## Co2PtNiSi4 (cobalt platinum nickel silicide) in Pm, No. 6
DFT (PBEsol) results
a: 5.158 Å
unit-cell parameter b: 3.333 Å
lattice parameter c: 5.766 Å
density: 8.107 g/cm³
average nearest-neighbor distance: 2.281 Å
interaxial angle β in the conventional cell: 90.58 °

## intermetallic Fe2Ni in I4/mmm, No. 139, ε_biax = -0.8% in the (001) plane
DFT (PBE) results
volume: 11.3 Å³/atom

## PtO2, sheet, -0.8% biaxial strain in its plane
HSE06@PBE results
E_vac − E_VBM: 8.08 eV

## B1 zirconium(III) nitride, uniaxial strain ∥ [001]: +0.75%
PET-OMAD-S (machine-learned potential) results
volume: 11.8 Å³/atom
observed: unstrained ZrN (Fm-3m): volume = 11.99 Å³/atom (diffraction)

## intermetallic CoNi3Al4 in Im-3m, No. 229
AM05 results
calculated E_gap: 0.00 eV

## Hg2SnF6 (mercury tin fluoride) in P-31m, No. 162
HSE06 hybrid DFT results
calculated E_gap: 1.44 eV

## Be3VO4 in Pm-3m
revPBE results
calculated E_gap: 0.00 eV

## Ga2AlN3 in P63mc, -3% biaxial strain in the (10-10) plane
DFT (PBEsol) results
calculated E_gap: 2.65 eV
observed: Ga2AlN3 (alloy, P63mc): band gap = 4.09 eV (film, photoluminescence peak)

## MgZn2O3 (magnesium zinc oxide) in P-3m1, No. 164, under 12 GPa
DFT (PBE) results
εs: 15.6

## InGaS2 in P-6m2
PBE+D3 results
calculated Eg^dir: 0.942 eV

## Al2PSb in R3m, +2% biaxial strain in the (0001) plane, other dimensions held
DFT (PBEsol) results
remark: without LO-TO splitting
top zone-centre optical mode: 400 cm^-1

## Al4Se3Te3 in P2/m, No. 10
PBE+D3(BJ) results
heat of formation: -0.53 eV per atom